[PBEsol] LaFeO₃ (lanthanum orthoferrite) (space group #167): volume = 11.2 Å³/atom; vs measured: LaFeO3 (Pnma): volume = 12.10 Å³/atom (50 K, diffraction)
[PET-OMat-S (machine-learned potential)] Co₅Pd (space group #187), biaxial ε∥ = +2.4%, (112̄0) plane: volume = 12.1 Å³/atom
[MACE-MPA-0 (machine-learned potential)] B₂MoV (space group #109): volume = 9.7 Å³/atom
[PET-MAD-S 1.6 (machine-learned potential)] O₅TaV (space group #6): volume = 12.5 Å³/atom; vs measured: O5TaV (Pnma): volume = 16.19 Å³/atom (diffraction)
[PBE] α-NaFeO2-type potassium bismuth sulfide: volume = 27.9 Å³/atom; vs measured: volume = 27.18 Å³/atom (293 K, diffraction)
[MACE-MPA-0 (machine-learned potential)] C₂Co₃Mg₂Ni₃ (space group #99): volume = 10.9 Å³/atom
[r2SCAN] Ru₂TaTi (space group #225), at 6 GPa: volume = 14.8 Å³/atom
[r2SCAN] alpha-molybdenum disilicide: volume = 13.4 Å³/atom; vs measured: volume = 13.42 Å³/atom (diffraction)
[PBE] AgAuLi₂O₄Pd₂ (space group #25), biaxial ε∥ = -1%, (100) plane: volume = 12.7 Å³/atom
[MACE-MPA-0 (machine-learned potential)] Li4Mg2SiSn (space group Cmm2): volume = 17.6 Å³/atom
[PBE] 4H-Ge (space group P63/mmc), -2.4% biaxial strain in the (0001) plane: volume = 23.0 Å³/atom; vs measured: unstrained Ge (Fd-3m): volume = 22.64 Å³/atom (298 K, diffraction)
[PET-OMat-S (machine-learned potential)] Hf₅N₆Zr (space group #10), biaxial ε∥ = +2%, (001) plane: volume = 12.0 Å³/atom
[GFN1-xTB (tight binding)] MoS₃Se₃W₂ (space group #8), biaxial ε∥ = -0.75%, (001) plane: volume = 17.8 Å³/atom
[r2SCAN+D3(BJ)] gray selenium (Se), at 6 GPa: volume = 21.9 Å³/atom; vs measured: Se (P3121) at ambient pressure: volume = 27.26 Å³/atom (diffraction)
[LDA] Bi₄SnTe₇ (space group #164), biaxial ε∥ = -1.5%, (0001) plane: volume = 32.2 Å³/atom
[PBEsol] PbSn₄Te₅ (space group #139): volume = 31.6 Å³/atom